PET-OMat-S (machine-learned potential) run on CuGa₄ intermetallic (space group Im-3m, #229) finished: atomic volume = 19 A^3/atom
GGA-PBEsol run on YLuSe2F2 (space group R-3m), -0.8% biaxial strain in the (0001) plane finished: hole effective mass (harmonic mean over directions) = 0.401 m0, strain energy per atom = 1.409 meV per atom, mean in-plane stress σ∥ (positive = tensile) = -1.361 GPa
mBJ run on HfZrO₄ (hafnium zirconium oxide) (space group P4/mmm, #123), under an applied pressure of 4 GPa finished: computed smallest direct gap = 4.660 eV
GGA-PBE run on NiZnInP (nickel zinc indium phosphide) (space group P3m1, #156) finished: atomic volume = 18 A^3/atom
GGA-PBEsol run on BaCaCr₂O₆ (barium calcium chromium oxide) (space group P4/mmm, #123), FM spin arrangement finished: magnetic moment per atom = 0.4 μ_B/atom
GGA-PBEsol run on LiAuSb (space group P4222) finished: heat of formation = -0.2 eV atom⁻¹
revPBE run on alpha-GeTe (space group R3m), -1.5% biaxial strain in the (0001) plane (remark: without LO-TO splitting) finished: highest-frequency Γ mode without LO–TO splitting = 168 cm^-1 [observed: unstrained GeTe (rhombohedral, R3m): highest zone-centre phonon 122 cm⁻¹ (A1 mode, Raman)]
GGA-PBEsol run on HfSi (hafnium silicide) (space group Pm-3m, #221) finished: mass per unit volume = 9.928 g/cm3, mean nearest-neighbour (NN) spacing = 2.821 Å, cell length a = 3.257 Å, minimum distance from Hf to any other atom = 2.821 Å [observed: HfSi (FeB type, Pnma): density 10.27 g/cm³]
GGA-PBEsol run on CsAlSe₂ (cesium aluminum selenide) (space group Fd-3m, #227) finished: mass per unit volume = 3.458 g/cm3, mean nearest-neighbour (NN) spacing = 2.843 Å, cell length a = 10.69 Å, Se-site bond length averaged over the 2 nearest neighbours = 2.314 Å
SevenNet-0 (machine-learned potential) run on Cd₂SeTe (space group R-3m, #166) finished: atomic volume = 26 A^3/atom
LDA run on TaWRu₂ intermetallic (space group Pmmm, #47), under an applied pressure of 10 GPa finished: atomic volume = 14 A^3/atom
GGA-PBEsol run on AgAu2In (space group F-43m), on the lattice of AgCu2In finished: mean nearest-neighbour (NN) spacing = 2.699 Å, Au-site bond length averaged over the 8 nearest neighbours = 2.699 Å
GGA-PBE run on epsilon-Ag₃Sn, -1.5% biaxial strain parallel to (001) finished: N(E) within ~0.2 eV of EF = 0.298 states/eV per atom, mean in-plane stress σ∥ (positive = tensile) = -0.903 GPa
GW (G0W0 from PBE) run on In₂PAs (space group P3m1, #156), -1.5% uniaxial deformation along [0001], cell otherwise fixed finished: computed band gap Eg = 0.7 eV
optB88-vdW run on NbW₃S₈ (niobium tungsten sulfide) (space group Pmm2, #25), in the unit cell of NbW₃Se₈ finished: computed band gap Eg = 0.0 eV
GGA-PBEsol run on Pd₃NiSi₈ (palladium nickel silicide) (space group Cmmm, #65) finished: N(E) within ~0.4 eV of EF = 0.316 states/eV per atom
PBE+U run on MnZn3Fe8O16 (space group P-4m2) finished: heat of formation = -1.8 eV atom⁻¹
GGA-PBEsol run on TaNb3N4 (space group Pmm2), -1% biaxial strain in the (001) plane finished: atomic volume = 10 A^3/atom
GGA-PBEsol run on Ti₅C₂N₃ (space group C2/m, #12), +1% biaxial strain parallel to (001) finished: atomic volume = 10 A^3/atom
LDA run on In₂Ga₂Se₃Te (space group Cm, #8) finished: atomic volume = 27 A^3/atom
GFN1-xTB (tight binding) run on rock-salt TiN (space group Fm-3m), +1.5% uniaxial strain along [110], other dimensions held finished: strain energy per atom = 2.616 meV per atom, axial stress under uniaxial loading (tensile positive) = 5.320 GPa
LDA run on WReTe4, sheet finished: N(E) within ~0.2 eV of EF = 0.342 states/eV per atom
GGA-PBEsol run on SbAs (space group Pm-3m, #221) finished: atomic volume = 22 A^3/atom [observed: SbAs (R-3m): volume 25.35 Å³/atom (diffraction)]
PET-OMat-S (machine-learned potential) run on Ga₂SbPAs₂ (space group I-4m2, #119) (remark: without LO-TO splitting) finished: highest-frequency Γ mode without LO–TO splitting = 308 cm^-1
LDA run on rock-salt ScS finished: N(E) within ~0.2 eV of EF = 0.509 states/eV per atom, Fermi velocity averaged over the Fermi surface = 7.472 10⁵ m/s
revPBE run on Fe₂Ni intermetallic (space group Fm-3m, #225) finished: atomic volume = 14 A^3/atom
PET-OMat-S (machine-learned potential) run on γ-Co₂SiO₄, +1% biaxial strain parallel to (001) finished: atomic volume = 10 A^3/atom [observed: unstrained Co2SiO4 (Pnma): volume 10.56 Å³/atom (300 K, diffraction)]
LDA run on KLaO₂ (potassium lanthanum oxide) (space group R-3m, #166), +3.6% biaxial strain parallel to (10-10) finished: computed smallest direct gap = 3.513 eV
MACE-MPA-0 (machine-learned potential) run on Pt₅PdGe₂Si (space group Pm, #6) (remark: without LO-TO splitting) finished: highest-frequency Γ mode without LO–TO splitting = 350 cm^-1
PBE0@PBE run on Ga2PAs (space group P3m1) finished: computed smallest direct gap = 2.294 eV [observed: GaP0.5As0.5 (alloy, F-43m): smallest direct gap 2.04 eV (polycrystal, 1e+17 carriers per cm³, 300 K, electroreflectance)]
GGA-PBE run on La₂PtAlSi₂ (lanthanum platinum aluminum silicide) (space group Imm2, #44) finished: atomic volume = 23 A^3/atom
PBE0 run on Rb₆AuCuO₂ (rubidium gold copper oxide) (space group P-6m2, #187), +3.6% biaxial strain parallel to (0001) finished: computed smallest direct gap = 2.672 eV